Calculated properties

With DFT-HSE06, we obtain for Ti3NbPt2 (space group #123) a volume per atom of 16.0 Å3/atom.

With DFT-r2SCAN, we obtain for Y2ScInN4 (space group #99) (ε_biax = -1% in the (001) plane) a calculated Eg of 0.83 eV.

With SOGGA, we obtain for CuAl (space group #191) a volume per atom of 14.7 Å3/atom. Measurements on CuAl (C2/m) find a volume of 14.03 Å³/atom (diffraction).

Calculations on GeSi2 (space group #164) (ε_biax = +3% in the (0001) plane) with Tersoff (force field) yield a volume per atom of 21.8 Å3/atom.

With DFT-HSE06, we obtain for DyAu3Ga2 (space group #191) a calculated Eg of 0.00 eV.

Calculations on Ta4ZrNbW2Co4 (space group #38) (ε_biax = +1.5% in the (001) plane) with DFT-r2SCAN yield a cell parameter a of 5.034 Å, a lattice parameter b of 8.806 Å, a c of 8.364 Å, a ρ of 13.54 g/cm^3, an average nearest-neighbor distance ⟨dNN⟩ of 2.564 Å and a shortest bond length from Nb to its first coordination sphere of 2.632 Å.

Calculations on ordered Sr0.75Ca0.25Br2 (space group #139) (-1.5% uniaxial strain parallel to [001]) with DFT-PBEsol yield a total energy per atom referenced to zero strain of 1.403 meV/atom and a uniaxial stress σ (positive in tension) of -0.957 GPa.

Calculations on LuCoPO (space group #129) (ε_biax = +1.5% in the (001) plane) with rMS-RPBEl yield a calculated Eg of 0.00 eV.